DFT results

At the SG4 level, LuPt in Cmcm shows a density of states within about 0.2 eV of the Fermi level of 0.625 states/eV per atom, a mean Fermi velocity of 5.092 10⁵ m/s, a Drude plasma energy (mean over directions) of 5.128 eV and a resistivity times mean free path, ρλ (mean over directions) of 11.41 10⁻¹⁶ Ω m². According to optPBE-vdW, tetragonal HfIn in P4/nmm has a density of states within about 0.2 eV of the Fermi level of 0.693 states/eV per atom and a mean Fermi velocity of 4.191 10⁵ m/s. According to DFT-r2SCAN, BaPtSn3 in I4mm has a density of states within about 0.2 eV of the Fermi level of 0.328 states/eV per atom, a Drude plasma energy (mean over directions) of 4.260 eV, a Drude plasma energy (in the basal plane) of 4.501 eV, a Drude plasma energy (along c) of 3.733 eV, a resistivity times mean free path, ρλ (mean over directions) of 21.66 10⁻¹⁶ Ω m² and a resistivity times mean free path, ρλ (in the basal plane) of 19.91 10⁻¹⁶ Ω m². According to SCAN+rVV10, tetragonal TiGa2Al in I-4m2 has a density of states within about 0.2 eV of the Fermi level of 0.342 states/eV per atom and a mean Fermi velocity of 5.874 10⁵ m/s. At the WC level, Li in Im-3m (+1.2% uniaxial strain along [001]) shows a density of states within about 0.2 eV of the Fermi level of 0.483 states/eV per atom, a mean Fermi velocity of 8.431 10⁵ m/s, a Drude plasma energy (mean over directions) of 6.653 eV, a Drude plasma energy (in the basal plane) of 6.657 eV, a Drude plasma energy (along c) of 6.645 eV and a resistivity times mean free path, ρλ (mean over directions) of 9.642 10⁻¹⁶ Ω m². As measured, unstrained Li (Im-3m) has a plasma energy of 6.4 eV (by fitting optical data). At the HSEsol+SOC level, rhombohedral Hf2V3Pt in R-3m (ε_[0001] = -0.75%, uniaxial) shows a density of states within about 0.2 eV of the Fermi level of 0.619 states/eV per atom, an energy relative to the unstrained cell of 0.788 meV/atom and a uniaxial stress, positive in tension of -1.988 GPa. According to DFT (LDA), tetragonal Zn2PS4 in I-42m has a density of states within about 0.2 eV of the Fermi level of 0.481 states/eV per atom. At the MGGAC level, L12 Ni3Sn shows a density of states within about 0.2 eV of the Fermi level of 0.670 states/eV per atom and a mean Fermi velocity of 1.576 10⁵ m/s. At the GAM level, hexagonal Sc3Au2Sn3 in P-62m (in the Sc3Ir2Sn3 lattice) shows a density of states within about 0.2 eV of the Fermi level of 0.526 states/eV per atom. At the mBEEF level, orthorhombic InAuSb2 in Pmm2 (remark: doubtful: the cells may differ in a second way, such as a distortion that only some of them made, so their differences needn't come from the stated change) shows a density of states within about 0.2 eV of the Fermi level of 0.407 states/eV per atom and a mean Fermi velocity of 9.918 10⁵ m/s. According to DFT-HSE06, cubic MgIn3 in Pm-3m has a density of states within about 0.2 eV of the Fermi level of 0.330 states/eV per atom and a mean Fermi velocity of 14.95 10⁵ m/s. According to WC, trigonal Pd3AuInSn in P3m1 has a density of states within about 0.2 eV of the Fermi level of 0.407 states/eV per atom. According to r2SCAN+rVV10, cubic FeCo2Pb in Fm-3m (in the FeCo2Ge lattice) has a density of states within about 0.2 eV of the Fermi level of 0.647 states/eV per atom, a mean Fermi velocity of 3.178 10⁵ m/s, a spin polarisation near the Fermi level of -59.58 % and a largest spin moment on one atom of 3.072 μB. At the WC level, fluorite-type CoSi2 in Fm-3m (-1% uniaxial strain along [111]) shows a density of states within about 0.2 eV of the Fermi level of 0.341 states/eV per atom and a mean Fermi velocity of 7.489 10⁵ m/s. At the vdW-DF2 level, tetragonal Rh2PdZn3 in P4/mmm ((100) in-plane biaxial strain of -0.5%) shows a density of states within about 0.2 eV of the Fermi level of 0.465 states/eV per atom, an energy relative to the unstrained cell of 0.365 meV/atom and a mean in-plane stress, positive in tension of -0.671 GPa. According to mBEEF, orthorhombic Cr4N in Cmmm (at a pressure of 2.5 GPa) has a density of states within about 0.2 eV of the Fermi level of 1.112 states/eV per atom.